Computed values

Within PBEsol, the (110) surface plane of AuO [P2_1/c, no. 14] (7.8 Å thick film) is found to have a work function of 6.3 eV.

Ir substituting for Pt in PtAl8 [I4/mmm] (1 in 8) was studied in HSE06, where its N(E) within ~0.4 eV of EF equals 0.348 states/eV per atom.

A substitutional rhenium impurity at the iridium site in L10 IrNb (1 in every 16 substituted) was studied in MACE-MPA-0 (machine-learned potential), where its substitution energy equals 1.4 eV.

Within r2SCAN, the (10-11) surface of HfFe6Sn6 [P6/mmm] (12.2 Å film) (remark: not the ground state) is found to have a γ_surf of 1.0 J/m^2.

A (0001)-oriented film of CaY3 (~11 Å thick ({0001} of the parent hexagonal lattice), outermost Ca replaced by Mg) was studied in r2SCAN, where its work function equals 3.2 eV.

Within r2SCAN+SOC, a substitutional tungsten impurity at the lithium site in LiZr3 [I4/mmm, no. 139] (1 in every 8 substituted) (remark: doubtful: it includes the strain energy of another functional's geometry) is found to have a substitution energy of 0.2 eV.

Within OFR2, NbO5Ta [Cm, no. 8] (remark: doubtful: it relaxed to a cell whose proportions differ from the given one's by over 8%) is found to have a formation energy per atom of -2.7 eV/atom.

Within PBEsol+SOC, fergusonite CeNbO4 is found to have a N(E) within ~0.4 eV of EF of 1.294 states/eV per atom, a maximum atom-resolved spin moment of 0.717 μ_B and a max. abs. orbital moment on a single atom of 0.808 μ_B.

InSc [P4/mmm, no. 123] was studied in r2SCAN+rVV10, where its N(E) within ~0.4 eV of EF equals 0.794 states/eV per atom.

The (010) surface plane of Cd4SeTe4Zn [Cm, no. 8] (4.5 Å thick film) was studied in LDA (remark: doubtful: it includes the strain energy of another functional's geometry), where its γ_surf equals 0.4 J/m^2.

A neutral potassium-site vacancy in Cl6KNaSn2 [R3, no. 146] (vs. pure elements, 40 atoms/cell) was studied in r2SCAN (remark: doubtful: it includes the strain energy of another functional's geometry), where its E_f equals 4.0 eV.

Ag6Al2Ga4S3Se9 [P1, no. 1] was studied in PET-OMat-S+D3(BJ) (machine-learned potential), where its mean atomic volume equals 23 Å³ per atom.

Within SevenNet-l3i5 (machine-learned potential), the (100) surface plane of HfNi2Si2 [I4/mmm, no. 139] (7.4 Å thick film) is found to have a γ_surf of 1.7 J/m^2.

Within r2SCAN, a substitutional scandium impurity at the magnesium site in MgO6Pt3 [Cmmm, no. 65] (1 in every 4 substituted) is found to have a substitution energy of -1.9 eV.

A substitutional zinc impurity at the palladium site in AlNiPPd4 [P4/mmm, no. 123] (1 in every 16 substituted) was studied in MACE-MPA-0 (machine-learned potential), where its substitution energy equals 0.7 eV.

Within vdW-DF2, the (100) surface of K2CdGeO4 [I-4] (5.9 Å film) is found to have a conduction band minimum below the vacuum level of 2.8 eV.

Co3Cr [I4/mmm, no. 139] was studied in PBEsol (remark: doubtful), where its formation energy per atom equals 0.0 eV/atom.

Within r2SCAN+SOC, the (110) surface plane of AuCaGeY [F-43m, no. 216] (10.1 Å thick film) (remark: doubtful) is found to have a N(E) within ~0.2 eV of EF of 0.178 states/eV per atom.

A substitutional calcium impurity at the strontium site (site 2 of 2) in GeS4Sr2 [P2_1/m, no. 11] (1 in every 8 substituted) was studied in PBEsol, where its substitution energy equals 0.4 eV.

A neutral Ge-on-Ru antisite in LaNiRuGe2 [I-4m2] (25-atom cell) was studied in vdW-DF, where its N(E) within ~0.4 eV of EF equals 0.596 states/eV per atom.

Within r2SCAN, a (110)-oriented film of Al3Co2Pt (roughly 8 angstroms thick, using the ordered phase's crystallographic axes, outermost aluminum atoms replaced by silicon) (remark: doubtful) is found to have a work function of 4.9 eV.

rock-salt NdP was studied in PBEsol, where its mean atomic volume equals 24 Å³ per atom. In the lab, it shows a volume of 24.72 Å³/atom (diffraction).

Within HSE06, a substitutional silicon impurity at the arsenic site in AsCdPSn [I2_12_12_1, no. 24] (1 in every 10 substituted) is found to have a calculated width of the largest electronic gap close to EF of 0.666 eV and a calculated HOMO-LUMO gap of 0.000 eV.

AlCo2Si [Fm-3m, no. 225] was studied in LDA, where its net magnetic moment μ equals 0.2 μB/atom.